{"compound": "Sn2GeSSe5", "space_group": "P3m1", "system": "+3.6% shear strain between [11-20] and [1-100]", "method": "r2SCAN+D3(BJ)", "minimum optical phonon frequency ω_min at the Γ point (imaginary modes negative) [cm-1]": 17.36}
{"compound": "V2Au", "space_group": "C2/m", "system": "-2.4% [001] uniaxial strain", "method": "DFT (PBEsol)", "DOS within ~0.2 eV of E_F [states/eV per atom]": 1.000, "elastic strain energy [meV/atom]": 2.605, "uniaxial tensile stress (negative in compression) [GPa]": -2.372}
{"compound": "Na2TeSOF4", "space_group": "Cm", "method": "OFR2", "effective mass of electrons [mₑ]": 0.88}
{"compound": "Ba2MnZn2P2O2", "space_group": "I4/mmm", "system": "keeping the Ba2MnZn2As2O2 lattice", "method": "optB88-vdW", "magnetic moment [Bohr magnetons per atom]": 0.5}
{"compound": "TiMo5Ir2", "space_group": "P-4m2", "method": "OFR2", "DOS within ~0.2 eV of E_F [states/eV per atom]": 1.000}
{"compound": "MoAl2", "space_group": "P2/m", "method": "WC", "DOS within ~0.2 eV of E_F [states/eV per atom]": 0.693}
{"compound": "ScInAu2O6", "space_group": "P2/m", "method": "DFT (PBEsol)", "minimum optical phonon frequency ω_min at the Γ point (imaginary modes negative) [cm-1]": 71.27}
{"compound": "PdPt2TeS4Se", "space_group": "P1", "method": "rVV10", "remark": "without LO-TO splitting", "maximum zone-center phonon frequency (no LO-TO splitting) [cm-1]": 299}
{"compound": "TaW4", "space_group": "I4/mmm", "method": "EAM (force field)", "bulk modulus B_0 [GPa]": 281}
{"compound": "Ca2H3Br", "space_group": "P-3m1", "method": "DD-RSH-CAM", "calculated lowest direct bandgap [eV]": 3.608}
{"compound": "ScAgCuSn", "space_group": "F-43m", "method": "HSE06 hybrid DFT", "DOS within ~0.2 eV of E_F [states/eV per atom]": 0.279, "average Fermi velocity [10⁵ m/s]": 8.609, "shear modulus (VRH average) [GPa]": 27.72, "polycrystalline Young's modulus (Hill) [GPa]": 75.80, "C11 [GPa]": 108.6, "C12 [GPa]": 88.42}
{"compound": "wurtzite CdTe", "space_group": "P63mc", "system": "(11-20) biaxial strain, ε = -0.75%", "method": "MS1", "cell volume per atom [Å³/atom]": 35, "observed": "unstrained CdTe (F-43m): volume 34.01 Å³/atom (diffraction)"}
{"compound": "Y3InN", "space_group": "Pm-3m", "system": "(001) biaxial strain, ε = +0.75%", "method": "r2SCAN meta-GGA", "ρ_0λ along c [10⁻¹⁶ Ω m²]": 23.54, "elastic strain energy [meV/atom]": 1.623, "average in-plane stress (tensile positive) [GPa]": 1.507}
{"compound": "AgCuMnSiTe4", "space_group": "I-4", "method": "PBEsol+SOC", "DOS within ~0.2 eV of E_F [states/eV per atom]": 0.087, "maximum atom-resolved spin moment [μB]": 4.176, "largest orbital moment magnitude on any atom [μB]": 0.042}
{"compound": "CuPt-ordered Ga0.5Al0.5As", "method": "DFT (PBEsol)", "θ_D from elastic constants [K]": 341.0}
{"compound": "ordered Ge0.625Si0.375", "space_group": "Cm", "method": "r2SCAN meta-GGA", "remark": "without LO-TO splitting", "maximum zone-center phonon frequency (no LO-TO splitting) [cm-1]": 410}
{"compound": "Na2InSbI3Br3", "space_group": "P1", "method": "DFT (PBEsol)", "heat of formation [eV atom⁻¹]": -1.0}
{"compound": "ScSBr", "space_group": "C2/m", "method": "MACE-MPA-0+D3(BJ) (machine-learned potential)", "heat of formation [eV atom⁻¹]": -1.9}
{"compound": "Pb5SSe2Te2", "space_group": "R-3m", "method": "r2SCAN meta-GGA", "length of lattice vector a [Å]": 4.440, "unit-cell parameter c [Å]": 54.31, "ρ_calc [g/cm3]": 7.957, "mean nearest-neighbor separation [Å]": 3.116}
{"compound": "InGa3As2SbP", "space_group": "Pm", "method": "WC", "remark": "doubtful: it includes the strain energy of another functional's geometry", "heat of formation [eV atom⁻¹]": -0.2}
{"compound": "ordered Ti0.2Zr0.8", "space_group": "I4/m", "method": "TM", "heat of formation [eV atom⁻¹]": 0.1}
{"compound": "CaCrOSe", "space_group": "Pmn21", "method": "PBEsol+DMFT", "maximum dynamically screened moment of a d shell in the paramagnetic state [μB]": 3.821, "maximum instantaneous local moment of a d shell [μB]": 3.971}
{"compound": "Cd5SnS4Te2", "space_group": "P3m1", "method": "DFT-LDA", "remark": "doubtful: it includes the strain energy of another functional's geometry", "heat of formation [eV atom⁻¹]": -0.4}
{"compound": "MgSc2Pd3", "space_group": "P4/mmm", "system": "+3.6% uniaxial strain along [110]", "method": "r2SCAN meta-GGA", "remark": "doubtful", "DOS within ~0.2 eV of E_F [states/eV per atom]": 0.470}